Relaxed structures from a DFT study of Pd on Zr's site in ZrSiO4 (I41/amd)

They can include metastable forms and reference structures, such as a clean host or a free molecule. Learned potentials proposed many of the starting structures, and made any amorphous part.

A periodic cell (O64PdSi16Zr15, charge -2), relaxed in r2SCAN with forces of up to 0.14 eV/Å left:
96
Lattice="6.6226 -6.6226 5.988 6.6226 6.6226 5.988 -6.6226 -6.6226 5.988" pbc="T T T"
O -1.228 -1.657 2.689
O 1.229 -1.657 2.689
Si 0 -1.657 3.744
Zr 3.322 1.665 3.743
O 3.369 -2.874 4.179
O 3.369 -0.44 4.179
O 0 -2.883 4.804
O 0 -0.432 4.804
Zr 0.001 -4.983 5.234
Si 3.38 -1.657 5.271
O -4.525 -4.971 5.658
O -2.092 -4.961 5.667
O 2.093 -4.962 5.666
O 4.526 -4.97 5.657
O 2.092 1.648 5.665
O 4.526 1.656 5.658
O 2.112 -1.658 6.291
O 4.551 -1.656 6.407
Si -3.317 -4.964 6.737
Si 3.318 -4.964 6.737
Zr -0.001 -1.653 6.73
Pd 6.623 -1.656 6.688
Si 3.316 1.65 6.736
Zr 6.624 4.966 6.744
O 6.625 -3.757 7.064
O 0.001 -3.74 7.132
O 6.623 0.446 7.064
O 0.001 -6.17 7.176
O 6.623 -6.188 7.187
O 6.623 2.875 7.188
O -3.316 -6.188 7.809
O 3.316 -6.187 7.808
O -3.316 -3.753 7.815
O 3.316 -3.754 7.814
O 3.315 0.44 7.814
O 3.317 2.874 7.807
Zr -3.297 -8.281 8.234
Zr 3.298 -8.28 8.239
Si 0 -4.939 8.23
Si 6.623 -4.916 8.203
Si 6.623 1.603 8.205
Zr 3.361 -1.657 8.256
O -1.228 -8.279 8.585
O 1.228 -8.279 8.585
O -1.215 -1.657 8.645
O 1.216 -1.657 8.645
O 5.272 -1.658 8.935
O 7.974 -1.657 8.937
O -1.237 -4.882 9.27
O 1.238 -4.883 9.271
O 5.406 -4.923 9.296
O 7.84 -4.923 9.297
O 5.404 1.609 9.296
O 7.841 1.61 9.296
Si 0 -8.279 9.675
Zr 3.304 -4.957 9.733
Si 0 -1.657 9.728
Zr 3.3 1.646 9.731
Zr 9.944 1.645 9.729
Si 6.622 -1.657 9.776
O 3.254 -9.497 10.168
O 3.254 -7.061 10.168
O 3.228 -2.891 10.188
O 10.017 -2.892 10.188
O 3.23 -0.421 10.188
O 10.017 -0.421 10.188
O -0.001 -9.632 10.517
O 0 -6.925 10.514
O 0 -2.87 10.812
O 0 -0.443 10.812
O 6.623 -2.885 10.869
O 6.623 -0.429 10.869
Zr 0.001 -11.55 11.207
Zr 0 -5.007 11.206
Zr 6.621 -4.955 11.226
Si 3.283 -1.656 11.232
Si 9.963 -1.657 11.232
Si 3.243 -8.279 11.259
O 2.097 -4.966 11.646
O 4.53 -4.974 11.654
O 4.511 -8.28 12.279
O 2.083 -1.656 12.328
O 4.516 -1.656 12.283
O 8.731 -1.656 12.283
O 11.162 -1.656 12.33
O 2.072 -8.279 12.395
Si 3.306 -4.972 12.724
Zr 6.622 -1.657 12.721
O 6.623 -6.196 13.12
O 6.623 -3.764 13.164
O 3.307 -6.182 13.802
O 3.305 -3.749 13.796
Zr 3.263 -8.278 14.243
Si 6.623 -4.996 14.216
O 5.387 -5.052 15.259
O 7.859 -5.052 15.26

A periodic cell (O64PdSi16Zr15), relaxed in r2SCAN with forces of up to 0.14 eV/Å left:
96
Lattice="6.6226 -6.6226 5.988 6.6226 6.6226 5.988 -6.6226 -6.6226 5.988" pbc="T T T"
O -1.221 -1.659 2.661
O 1.221 -1.659 2.662
Si -0.001 -1.66 3.726
Zr 3.321 1.651 3.747
O 3.354 -2.877 4.173
O 3.355 -0.442 4.173
O 0 -2.873 4.807
O 0 -0.447 4.808
Zr 0 -4.953 5.258
Si 3.4 -1.66 5.251
O -4.53 -4.976 5.66
O -2.092 -4.964 5.675
O 2.093 -4.965 5.674
O 4.531 -4.975 5.659
O 2.093 1.645 5.674
O 4.531 1.657 5.66
O 2.141 -1.66 6.303
O 4.594 -1.66 6.363
Si -3.32 -4.969 6.74
Si 3.321 -4.968 6.739
Zr -0.001 -1.658 6.71
Si 3.32 1.649 6.739
Zr 6.624 4.964 6.725
O 0.001 -3.731 7.143
O 0.001 -6.17 7.18
O 6.623 -6.126 7.165
O 6.625 -3.676 7.182
Pd 6.625 -1.66 7.19
O 6.624 0.358 7.181
O 6.623 2.81 7.168
O -3.32 -6.188 7.815
O 3.319 -6.187 7.814
O -3.329 -3.746 7.809
O 3.329 -3.747 7.809
O 3.329 0.428 7.809
O 3.32 2.868 7.814
Zr -3.297 -8.284 8.235
Zr 3.297 -8.283 8.24
Si 0 -4.939 8.236
Zr 3.26 -1.66 8.217
Si 6.623 -4.926 8.253
Si 6.623 1.608 8.253
O -1.219 -8.283 8.64
O 1.219 -8.283 8.639
O -1.21 -1.66 8.647
O 1.21 -1.66 8.647
O 5.404 -1.661 8.741
O 7.842 -1.662 8.743
O -1.233 -4.895 9.283
O 1.234 -4.895 9.283
O 5.404 -4.941 9.325
O 7.842 -4.942 9.326
O 5.404 1.621 9.325
O 7.842 1.622 9.326
Si 0 -8.282 9.748
Zr 3.304 -4.972 9.736
Si 0 -1.66 9.741
Zr 3.301 1.655 9.736
Zr 9.944 1.655 9.734
Si 6.622 -1.66 9.851
O 3.328 -2.87 10.147
O 9.919 -2.871 10.148
O 3.328 -0.447 10.147
O 9.919 -0.447 10.148
O 3.268 -9.5 10.162
O 3.267 -7.063 10.162
O 0 -9.6 10.641
O 0 -6.961 10.636
O 0 -2.878 10.813
O 0 -0.441 10.813
O 6.622 -2.892 10.857
O 6.623 -0.428 10.857
Zr 0.001 -11.533 11.198
Si 3.222 -8.282 11.238
Zr 0 -5.03 11.198
Zr 6.621 -4.991 11.249
Si 3.314 -1.659 11.231
Si 9.932 -1.659 11.231
O 2.092 -4.965 11.647
O 4.53 -4.978 11.663
O 4.48 -8.283 12.291
O 2.091 -1.658 12.295
O 4.536 -1.658 12.299
O 8.711 -1.659 12.3
O 11.154 -1.658 12.297
O 2.028 -8.282 12.352
Si 3.303 -4.973 12.727
Zr 6.622 -1.661 12.798
O 6.623 -6.212 13.132
O 6.624 -3.773 13.167
O 3.292 -6.195 13.797
O 3.302 -3.754 13.803
Zr 3.364 -8.281 14.206
Si 6.623 -5.002 14.224
O 5.39 -5.045 15.272
O 7.856 -5.045 15.272

A periodic cell (O64PdSi16Zr15, charge +2), relaxed in r2SCAN with forces of up to 0.25 eV/Å left:
96
Lattice="6.6226 -6.6226 5.988 6.6226 6.6226 5.988 -6.6226 -6.6226 5.988" pbc="T T T"
O -1.212 -1.677 2.67
O 1.229 -1.655 2.686
Si -0.003 -1.663 3.743
Zr 3.303 1.635 3.757
O 3.388 -2.864 4.161
O 3.342 -0.438 4.181
O -0.021 -2.862 4.844
O -0.03 -0.459 4.833
Si 3.409 -1.659 5.245
Zr -0.01 -4.958 5.251
O 4.524 -4.97 5.65
O -4.544 -4.942 5.67
O -2.103 -4.939 5.68
O 2.084 -4.909 5.659
O 2.101 1.644 5.676
O 4.549 1.631 5.657
O 2.159 -1.674 6.31
O 4.614 -1.619 6.354
Si -3.329 -4.938 6.749
Si 3.312 -4.944 6.725
Zr 0.084 -1.666 6.702
Si 3.332 1.641 6.74
Zr 6.655 4.988 6.762
O 6.537 0.378 7.147
O 0.047 -6.176 7.151
O 6.621 -6.121 7.176
O -0.046 -3.729 7.18
O 6.621 -3.664 7.162
Pd 6.514 -1.648 7.174
O 6.628 2.82 7.155
O -3.318 -6.166 7.822
O 3.304 -6.17 7.784
O -3.358 -3.716 7.835
O 3.338 -3.724 7.806
O 3.331 0.421 7.815
O 3.35 2.865 7.806
Zr -3.292 -8.268 8.242
Zr 3.337 -8.276 8.178
Si 0.009 -4.97 8.234
Zr 3.285 -1.645 8.248
Si 6.599 1.615 8.25
Si 6.624 -4.906 8.252
O 1.248 -8.408 8.562
O -1.158 -1.653 8.631
O 1.245 -1.667 8.647
O 7.872 -1.653 8.635
O -1.181 -8.126 8.693
O 5.429 -1.713 8.77
O -1.186 -5.049 9.341
O 1.229 -4.914 9.304
O 5.409 -4.918 9.327
O 7.839 -4.943 9.33
O 5.39 1.641 9.33
O 7.826 1.626 9.31
Si 0.063 -8.464 9.651
Zr 3.324 -4.929 9.713
Si 0.045 -1.656 9.738
Zr 3.286 1.655 9.738
Zr 9.931 1.673 9.731
Si 6.706 -1.67 9.817
O 3.159 -9.483 10.14
O 3.281 -7.022 10.062
O 3.336 -2.853 10.162
O 9.992 -2.874 10.182
O 3.338 -0.437 10.162
O 9.952 -0.443 10.176
O -0.11 -9.682 10.606
O 0.543 -7.186 10.723
O 0.013 -2.878 10.808
O 6.706 -2.888 10.844
O 0.03 -0.463 10.825
O 6.676 -0.433 10.82
Si 3.099 -8.211 11.103
Zr -0.018 -11.605 11.204
Zr 0.016 -4.902 11.221
Zr 6.616 -4.989 11.252
Si 9.976 -1.654 11.255
Si 3.336 -1.645 11.251
O 1.399 -7.885 11.714
O 2.084 -4.968 11.652
O 4.52 -5 11.659
O 2.11 -1.654 12.315
O 4.56 -1.651 12.317
O 8.742 -1.654 12.289
O 11.198 -1.649 12.309
O 4.079 -8.264 12.352
Si 3.301 -4.982 12.736
Zr 6.647 -1.658 12.741
O 6.628 -6.233 13.121
O 6.571 -3.775 13.173
O 3.222 -6.212 13.805
O 3.327 -3.754 13.806
Si 6.604 -5.024 14.216
Zr 3.448 -8.267 14.351
O 5.371 -5.12 15.26
O 7.84 -5.053 15.267

A periodic cell (O64PdSi16Zr15, charge -4), relaxed in r2SCAN with forces of up to 0.22 eV/Å left:
96
Lattice="6.6226 -6.6226 5.988 6.6226 6.6226 5.988 -6.6226 -6.6226 5.988" pbc="T T T"
O -1.242 -1.661 2.71
O 1.243 -1.661 2.711
Si 0 -1.655 3.748
Zr 3.324 1.684 3.743
O 3.312 -2.876 4.162
O 3.31 -0.424 4.166
O -0.001 -2.882 4.803
O -0.001 -0.423 4.803
Si 3.278 -1.651 5.242
Zr 0.001 -4.967 5.255
O -4.52 -4.976 5.65
O 4.516 1.694 5.647
O 4.521 -4.977 5.651
O -2.091 -4.95 5.685
O 2.092 -4.949 5.686
O 2.092 1.65 5.689
Pd 6.621 -1.738 6.155
O 4.427 -1.66 6.343
O 2.021 -1.646 6.265
Si -3.322 -4.954 6.739
Si 3.323 -4.955 6.739
Si 3.324 1.657 6.739
Zr 6.623 4.963 6.739
Zr 0.001 -1.632 6.761
O 6.624 -3.929 7.114
O 0 -3.73 7.119
O 6.623 0.581 7.087
O 0 -6.151 7.203
O 6.624 -6.322 7.29
O 6.623 2.985 7.265
O -3.317 -6.176 7.806
O 3.317 -6.176 7.806
O -3.355 -3.744 7.807
O 3.356 -3.744 7.807
O 3.373 0.44 7.799
O 3.306 2.875 7.811
Zr -3.279 -8.271 8.247
Zr 3.28 -8.272 8.244
Zr 3.412 -1.649 8.213
Si 6.622 1.683 8.232
Si 6.623 -5.028 8.258
Si 0 -4.908 8.255
O -1.233 -8.25 8.657
O 1.234 -8.249 8.657
O -1.229 -1.639 8.669
O 1.229 -1.639 8.669
O 5.311 -1.656 8.857
O 7.934 -1.658 8.856
O -1.277 -4.757 9.232
O 1.277 -4.756 9.233
O 5.402 -4.972 9.341
O 7.844 -4.972 9.341
O 5.406 1.652 9.326
O 7.839 1.653 9.326
Zr 3.299 -4.939 9.73
Si 0 -1.633 9.739
Zr 3.299 1.635 9.727
Zr 9.947 1.635 9.728
Si 0 -8.289 9.848
Si 6.623 -1.655 9.756
O 0.002 -9.944 10.065
O 3.312 -9.498 10.15
O 3.315 -7.047 10.154
O 0.001 -6.674 10.243
O 3.296 -2.883 10.193
O 9.95 -2.884 10.192
O 3.301 -0.417 10.197
O 9.944 -0.418 10.196
O 0 -2.852 10.822
O 0 -0.425 10.837
O 6.622 -2.874 10.868
O 6.623 -0.429 10.863
Si 3.346 -8.274 11.23
Zr -0.001 -4.994 11.25
Si 3.315 -1.651 11.236
Si 9.931 -1.652 11.236
Zr 0 -11.535 11.257
Zr 6.624 -4.952 11.259
O 2.107 -4.928 11.634
O 4.531 -4.971 11.676
O 2.195 -8.284 12.33
O 4.602 -8.268 12.254
O 2.109 -1.653 12.322
O 4.535 -1.651 12.309
O 8.711 -1.653 12.308
O 11.138 -1.653 12.321
Si 3.299 -4.966 12.727
Zr 6.624 -1.64 12.793
O 6.622 -6.158 13.111
O 6.624 -3.749 13.2
O 3.25 -6.182 13.787
O 3.317 -3.748 13.799
Zr 3.21 -8.273 14.202
Si 6.623 -4.976 14.274
O 5.329 -5.214 15.216
O 7.918 -5.216 15.216

A periodic cell (O64PdSi16Zr15, charge -3, atomic moments summing to 1 μB), relaxed in r2SCAN with forces of up to 0.18 eV/Å left:
96
Lattice="6.6226 -6.6226 5.988 6.6226 6.6226 5.988 -6.6226 -6.6226 5.988" pbc="T T T"
O -1.232 -1.654 2.685
O 1.232 -1.654 2.686
Si 0 -1.654 3.736
Zr 3.323 1.67 3.737
O 3.323 -2.871 4.156
O 3.323 -0.434 4.155
O 0 -2.885 4.789
O 0 -0.422 4.787
Zr 0 -4.974 5.232
Si 3.297 -1.652 5.246
O -4.519 -4.968 5.649
O 4.52 -4.967 5.648
O 4.52 1.662 5.649
O -2.09 -4.958 5.667
O 2.091 -4.958 5.666
O 2.089 1.653 5.665
O 2.02 -1.653 6.25
O 4.426 -1.652 6.376
Si -3.316 -4.96 6.731
Si 3.317 -4.959 6.73
Zr 0 -1.65 6.733
Pd 6.623 -1.653 6.717
Si 3.316 1.654 6.729
Zr 6.624 4.968 6.726
O 6.624 -3.855 7.083
O 0.001 -3.745 7.13
O 6.623 0.549 7.084
O 6.623 -6.259 7.214
O 0.001 -6.173 7.174
O 6.623 2.951 7.213
O -3.317 -6.186 7.795
O 3.317 -6.186 7.794
O -3.31 -3.756 7.812
O 3.31 -3.756 7.812
O 3.31 0.45 7.81
O 3.318 2.88 7.794
Zr -3.302 -8.278 8.224
Zr 3.302 -8.277 8.228
Si 6.623 -4.98 8.215
Si 0 -4.942 8.231
Zr 3.369 -1.652 8.214
Si 6.623 1.674 8.217
O -1.232 -8.275 8.592
O 1.232 -8.274 8.591
O -1.221 -1.653 8.648
O 1.221 -1.653 8.648
O 5.25 -1.653 8.95
O 7.996 -1.653 8.952
O 5.405 -4.954 9.305
O 7.842 -4.954 9.306
O -1.243 -4.881 9.262
O 1.244 -4.882 9.262
O 5.402 1.648 9.305
O 7.843 1.648 9.306
Si 0.001 -8.275 9.691
Zr 3.303 -4.953 9.727
Si 0 -1.652 9.724
Zr 3.3 1.649 9.723
Zr 9.945 1.649 9.721
Si 6.623 -1.653 9.755
O 3.3 -9.495 10.144
O 3.301 -7.055 10.143
O 3.232 -2.893 10.183
O 10.014 -2.894 10.183
O 3.233 -0.411 10.184
O 10.013 -0.411 10.184
O 0 -9.651 10.49
O 0 -6.897 10.488
O 0 -2.874 10.799
O 0 -0.432 10.801
O 6.623 -2.883 10.855
O 6.623 -0.423 10.856
Zr 0.001 -11.531 11.231
Si 3.326 -8.275 11.233
Zr 0 -5.019 11.233
Zr 6.621 -4.955 11.225
Si 3.29 -1.652 11.217
Si 9.956 -1.653 11.217
O 2.102 -4.96 11.637
O 4.533 -4.969 11.654
O 4.603 -8.276 12.237
O 2.092 -1.652 12.317
O 4.522 -1.651 12.273
O 8.725 -1.652 12.273
O 11.153 -1.652 12.317
O 2.197 -8.275 12.363
Si 3.307 -4.968 12.718
Zr 6.622 -1.655 12.719
O 6.623 -6.183 13.119
O 6.624 -3.754 13.163
O 3.313 -6.172 13.798
O 3.304 -3.742 13.782
Zr 3.254 -8.273 14.201
Si 6.623 -4.986 14.219
O 5.38 -5.046 15.251
O 7.866 -5.046 15.251

A periodic cell (O64PdSi16Zr15, charge -1, atomic moments summing to 1 μB), relaxed in r2SCAN with forces of up to 0.20 eV/Å left:
96
Lattice="6.6226 -6.6226 5.988 6.6226 6.6226 5.988 -6.6226 -6.6226 5.988" pbc="T T T"
O -1.211 -1.658 2.653
O 1.226 -1.657 2.654
Si 0.007 -1.658 3.723
Zr 3.323 1.658 3.738
O 3.333 -2.875 4.159
O 3.335 -0.441 4.158
O 0.01 -2.882 4.788
O 0.01 -0.435 4.788
Zr 0.004 -4.966 5.242
Si 3.354 -1.658 5.243
O -4.525 -4.96 5.654
O -2.087 -4.966 5.663
O 2.096 -4.963 5.662
O 4.531 -4.965 5.651
O 2.094 1.647 5.662
O 4.532 1.651 5.652
O 2.095 -1.658 6.285
O 4.526 -1.658 6.356
Si -3.313 -4.966 6.73
Si 3.321 -4.964 6.729
Zr 0.005 -1.654 6.717
Si 3.32 1.649 6.728
Zr 6.628 4.965 6.723
O 0.006 -3.737 7.134
O 6.614 -3.681 7.138
Pd 6.605 -1.658 7.089
O 6.614 0.366 7.138
O 0.005 -6.173 7.175
O 6.627 -6.131 7.162
O 6.627 2.816 7.165
O -3.316 -6.187 7.801
O 3.323 -6.185 7.801
O -3.306 -3.753 7.807
O 3.317 -3.751 7.806
O 3.317 0.435 7.805
O 3.323 2.87 7.8
Zr -3.293 -8.282 8.225
Zr 3.307 -8.281 8.228
Si 0.004 -4.942 8.228
Si 6.624 -4.907 8.229
Zr 3.305 -1.658 8.215
Si 6.625 1.592 8.23
O -1.217 -8.281 8.623
O 1.23 -8.28 8.624
O -1.212 -1.658 8.646
O 1.217 -1.658 8.647
O 5.341 -1.657 8.83
O 7.887 -1.657 8.792
O -1.228 -4.901 9.276
O 1.237 -4.9 9.276
O 5.408 -4.925 9.308
O 7.844 -4.922 9.304
O 5.407 1.608 9.308
O 7.846 1.605 9.304
Si 0.007 -8.28 9.725
Zr 3.31 -4.965 9.728
Si 0.001 -1.657 9.733
Zr 9.946 1.65 9.72
Zr 3.306 1.651 9.726
Si 6.626 -1.658 9.818
O 3.307 -9.498 10.144
O 3.306 -7.062 10.145
O 3.285 -2.88 10.159
O 9.955 -2.88 10.155
O 3.285 -0.433 10.16
O 9.956 -0.435 10.156
O 0.004 -9.6 10.613
O 0.005 -6.956 10.608
O 0.003 -2.876 10.809
O 0.003 -0.439 10.809
O 6.636 -2.886 10.863
O 6.636 -0.431 10.865
Zr 0.004 -11.527 11.198
Si 3.29 -8.28 11.23
Zr 0.003 -5.03 11.199
Zr 6.624 -4.974 11.235
Si 3.304 -1.657 11.223
Si 9.947 -1.658 11.22
O 2.097 -4.977 11.642
O 4.535 -4.972 11.651
O 2.124 -8.281 12.343
O 4.552 -8.281 12.268
O 2.091 -1.657 12.302
O 4.532 -1.656 12.286
O 8.726 -1.657 12.29
O 11.162 -1.657 12.298
Si 3.31 -4.972 12.717
Zr 6.628 -1.659 12.764
O 6.628 -6.201 13.125
O 6.628 -3.764 13.162
O 3.317 -6.186 13.793
O 3.305 -3.75 13.788
Zr 3.323 -8.278 14.191
Si 6.627 -4.995 14.215
O 5.395 -5.034 15.265
O 7.859 -5.034 15.265

A periodic cell (O64PdSi16Zr15, charge +1, atomic moments summing to 0.9 μB), relaxed in r2SCAN with forces of up to 0.10 eV/Å left:
96
Lattice="6.6226 -6.6226 5.988 6.6226 6.6226 5.988 -6.6226 -6.6226 5.988" pbc="T T T"
O -1.218 -1.659 2.664
O 1.217 -1.659 2.665
Si -0.001 -1.66 3.736
Zr 3.31 1.648 3.75
O 3.353 -2.876 4.171
O 3.353 -0.443 4.172
O -0.001 -2.874 4.814
O -0.001 -0.446 4.814
Zr -0.002 -4.952 5.257
Si 3.4 -1.66 5.251
O -4.535 -4.977 5.667
O -2.092 -4.966 5.673
O 2.092 -4.965 5.672
O 4.534 -4.977 5.664
O 2.092 1.646 5.671
O 4.534 1.659 5.664
O 2.142 -1.661 6.304
O 4.597 -1.661 6.361
Si -3.316 -4.971 6.74
Si 3.318 -4.969 6.741
Zr 0.001 -1.659 6.712
Si 3.317 1.65 6.74
Zr 6.622 4.964 6.741
O 0.001 -6.181 7.183
O 6.623 -6.126 7.164
O 0 -3.737 7.158
O 6.62 -3.678 7.162
Pd 6.617 -1.659 7.185
O 6.62 0.36 7.162
O 6.624 2.808 7.166
O -3.317 -6.19 7.816
O 3.318 -6.189 7.815
O -3.318 -3.749 7.812
O 3.319 -3.749 7.813
O 3.319 0.43 7.811
O 3.318 2.87 7.815
Zr -3.315 -8.282 8.232
Zr 3.31 -8.282 8.233
Si 0.005 -4.953 8.238
Zr 3.26 -1.659 8.222
Si 6.622 -4.919 8.25
Si 6.623 1.6 8.251
O -1.221 -8.282 8.634
O 1.223 -8.281 8.627
O -1.21 -1.659 8.647
O 1.209 -1.659 8.648
O 5.403 -1.659 8.735
O 7.842 -1.66 8.73
O -1.22 -4.936 9.305
O 1.225 -4.923 9.305
O 5.405 -4.94 9.32
O 7.84 -4.94 9.32
O 5.405 1.62 9.321
O 7.841 1.621 9.32
Si 0.005 -8.282 9.7
Zr 3.31 -4.973 9.737
Si 0 -1.659 9.735
Zr 3.31 1.655 9.736
Zr 9.934 1.656 9.737
Si 6.625 -1.66 9.842
O 3.32 -2.873 10.149
O 9.931 -2.874 10.148
O 3.321 -0.445 10.15
O 9.93 -0.445 10.148
O 3.269 -9.5 10.16
O 3.27 -7.064 10.161
O -0.009 -9.578 10.636
O -0.011 -6.984 10.635
O -0.002 -2.874 10.813
O 6.624 -2.891 10.849
O -0.002 -0.445 10.814
O 6.625 -0.429 10.85
Zr 0.002 -11.594 11.219
Si 3.225 -8.282 11.236
Zr 0.002 -4.968 11.22
Zr 6.62 -4.99 11.246
Si 3.31 -1.659 11.23
Si 9.94 -1.659 11.228
O 2.087 -4.964 11.655
O 4.531 -4.975 11.661
O 2.018 -8.283 12.337
O 4.478 -8.283 12.294
O 2.084 -1.659 12.297
O 4.531 -1.659 12.299
O 8.717 -1.66 12.294
O 11.163 -1.659 12.297
Si 3.307 -4.971 12.728
Zr 6.626 -1.66 12.763
O 6.622 -6.205 13.146
O 6.624 -3.76 13.171
O 3.304 -6.194 13.799
O 3.306 -3.752 13.804
Zr 3.363 -8.282 14.208
Si 6.628 -4.989 14.225
O 5.403 -5.007 15.293
O 7.848 -5.018 15.292

A periodic cell (O64PdSi16Zr15, charge -2, atomic moments summing to 2 μB), relaxed in r2SCAN with forces of up to 0.15 eV/Å left:
96
Lattice="6.6226 -6.6226 5.988 6.6226 6.6226 5.988 -6.6226 -6.6226 5.988" pbc="T T T"
O -1.215 -1.669 2.696
O 1.234 -1.664 2.7
Si 0.008 -1.668 3.761
Zr 3.326 1.65 3.756
O 3.322 -2.885 4.168
O 3.331 -0.451 4.172
O 0.008 -2.896 4.819
O 0.005 -0.442 4.82
Zr 0.009 -4.986 5.251
Si 3.304 -1.67 5.256
O -4.516 -4.98 5.674
O -2.082 -4.977 5.684
O 2.1 -4.976 5.682
O 4.533 -4.978 5.673
O 2.097 1.634 5.682
O 4.533 1.653 5.675
O 2.052 -1.667 6.287
O 4.468 -1.68 6.363
Pd 6.632 -1.695 6.452
Si 3.321 1.639 6.749
Si -3.305 -4.978 6.751
Si 3.322 -4.977 6.75
Zr 0.007 -1.668 6.762
Zr 6.633 4.954 6.754
O 6.633 -3.829 7.137
O 6.627 0.493 7.135
O 0.01 -6.195 7.185
O 6.63 -6.241 7.207
O 0.009 -3.764 7.166
O 6.636 2.907 7.213
O -3.308 -6.204 7.814
O 3.327 -6.204 7.813
O -3.294 -3.772 7.832
O 3.309 -3.774 7.833
O 3.316 0.433 7.829
O 3.319 2.863 7.816
Zr -3.304 -8.293 8.238
Zr 3.323 -8.292 8.242
Si 6.632 -4.983 8.245
Zr 3.385 -1.671 8.237
Si 6.631 1.644 8.243
Si 0.009 -4.971 8.253
O -1.219 -8.289 8.61
O 1.238 -8.288 8.61
O -1.214 -1.671 8.672
O 1.231 -1.669 8.671
O 5.304 -1.669 8.871
O 7.962 -1.666 8.869
O 5.412 -4.979 9.327
O 7.851 -4.981 9.328
O -1.221 -4.948 9.305
O 1.24 -4.948 9.304
O 5.41 1.643 9.327
O 7.851 1.638 9.328
Si 0.01 -8.287 9.673
Zr 3.316 -4.971 9.748
Si 0.009 -1.671 9.741
Si 6.634 -1.668 9.745
Zr 3.315 1.635 9.746
Zr 9.948 1.636 9.741
O 3.318 -9.511 10.157
O 3.316 -7.073 10.157
O 3.261 -2.904 10.193
O 9.998 -2.905 10.19
O 3.262 -0.433 10.193
O 10.003 -0.432 10.194
O 0.01 -9.591 10.622
O 0.009 -6.989 10.627
O 0.011 -2.89 10.822
O 6.634 -2.895 10.848
O 0.008 -0.45 10.821
O 6.632 -0.443 10.849
Si 3.336 -8.292 11.242
Zr 6.628 -4.974 11.243
Si 3.301 -1.669 11.236
Si 9.963 -1.67 11.234
Zr 0.009 -11.584 11.263
Zr 0.011 -5.005 11.268
O 2.108 -4.98 11.663
O 4.543 -4.986 11.672
O 2.173 -8.297 12.349
O 4.585 -8.292 12.277
O 2.096 -1.667 12.328
O 4.53 -1.668 12.292
O 8.735 -1.669 12.293
O 11.166 -1.673 12.327
Si 3.32 -4.983 12.738
Zr 6.63 -1.669 12.704
O 6.632 -6.197 13.154
O 6.634 -3.763 13.175
O 3.327 -6.189 13.819
O 3.315 -3.757 13.802
Zr 3.259 -8.291 14.223
Si 6.632 -4.99 14.239
O 5.403 -5.014 15.294
O 7.861 -5.016 15.293

A periodic cell (O64PdSi16Zr15, charge -2, atomic moments summing to 2 μB), relaxed in r2SCAN with forces of up to 0.17 eV/Å left:
96
Lattice="6.6226 -6.6226 5.988 6.6226 6.6226 5.988 -6.6226 -6.6226 5.988" pbc="T T T"
O -1.221 -1.659 2.669
O 1.234 -1.658 2.674
Si 0.005 -1.654 3.731
Zr 3.317 1.662 3.728
O 3.324 -0.435 4.148
O 3.341 -2.87 4.151
O 0.005 -2.88 4.793
O 0.003 -0.426 4.786
Zr 0.007 -4.972 5.225
Si 3.315 -1.65 5.237
O -4.511 -4.973 5.643
O 4.524 -4.976 5.643
O 4.529 1.664 5.644
O -2.081 -4.962 5.657
O 2.094 -4.959 5.656
O 2.096 1.651 5.655
O 2.053 -1.659 6.261
O 4.467 -1.635 6.356
Pd 6.636 -1.52 6.588
Si -3.305 -4.963 6.723
Si 3.317 -4.964 6.723
Zr 0.005 -1.65 6.729
Si 3.319 1.655 6.723
Zr 6.63 4.981 6.723
O 0.005 -6.177 7.148
O 6.632 -3.81 7.08
O 0.007 -3.746 7.146
O 6.625 0.542 7.097
O 6.627 -6.23 7.191
O 6.629 2.931 7.175
O -3.312 -6.188 7.789
O 3.323 -6.188 7.789
O -3.291 -3.757 7.804
O 3.302 -3.757 7.803
O 3.317 0.449 7.803
O 3.32 2.881 7.787
Zr -3.303 -8.277 8.214
Zr 3.315 -8.277 8.219
Si 0.006 -4.961 8.221
Si 6.629 -4.952 8.202
Zr 3.369 -1.654 8.212
Si 6.628 1.687 8.221
O -1.221 -8.255 8.589
O 1.234 -8.253 8.593
O -1.218 -1.649 8.645
O 1.226 -1.649 8.64
O 5.303 -1.668 8.848
O 7.934 -1.672 8.82
O -1.22 -4.951 9.28
O 1.23 -4.955 9.282
O 7.846 -4.952 9.294
O 5.411 -4.945 9.294
O 5.408 1.663 9.298
O 7.849 1.665 9.297
Si 0.004 -8.302 9.668
Zr 3.318 -4.957 9.716
Si 6.627 -1.662 9.734
Si 0.005 -1.65 9.714
Zr 9.951 1.65 9.715
Zr 3.303 1.651 9.716
O 3.3 -9.493 10.138
O 3.318 -7.055 10.136
O 3.251 -2.892 10.167
O 9.989 -2.889 10.164
O 3.267 -0.421 10.162
O 9.974 -0.424 10.161
O 0.003 -9.634 10.537
O -0.002 -7.029 10.658
O 0.007 -2.878 10.783
O 6.636 -2.881 10.836
O 0.007 -0.438 10.799
O 6.637 -0.429 10.822
Zr 0.008 -11.548 11.232
Si 3.327 -8.272 11.222
Zr 0.004 -4.983 11.22
Zr 6.626 -4.96 11.214
Si 3.299 -1.655 11.209
Si 9.954 -1.656 11.211
O 2.101 -4.965 11.633
O 4.535 -4.968 11.642
O 2.172 -8.258 12.338
O 4.582 -8.283 12.252
O 2.096 -1.651 12.302
O 4.529 -1.655 12.265
O 8.73 -1.657 12.274
O 11.162 -1.652 12.297
Si 3.313 -4.967 12.711
Zr 6.627 -1.653 12.696
O 6.629 -6.184 13.113
O 6.627 -3.749 13.159
O 3.316 -6.174 13.79
O 3.313 -3.741 13.776
Zr 3.264 -8.275 14.197
Si 6.628 -4.986 14.212
O 5.391 -5.038 15.253
O 7.866 -5.034 15.253
